DFT results

Within PET-MAD-S 1.6 (machine-learned potential), CuScSSe (space group Pmm2, orthorhombic) (remark: without LO-TO splitting) is found to have a highest-frequency Γ mode without LO–TO splitting of 349 1/cm.
CoAuAl (space group P3m1, trigonal) was studied in EAM (force field) (remark: doubtful: it relaxed to a cell whose proportions differ from the given one's by over 8%), where its lowest Γ-point phonon frequency excluding acoustic modes (imaginary reported as negative) equals 79.61 1/cm.
RuNi3GeSi3 (space group Pm, monoclinic) was studied in BLYP, where its heat of formation equals -0.26 eV per atom.
Within PBEsol, 3C-silicon carbide (remark: without LO-TO splitting) is found to have a highest-frequency Γ mode without LO–TO splitting of 803 1/cm. When SiC (F-43m) is measured, the highest zone-centre phonon is 797.5 cm⁻¹ (3C (zinc blende), 292 K, FTIR reflectance).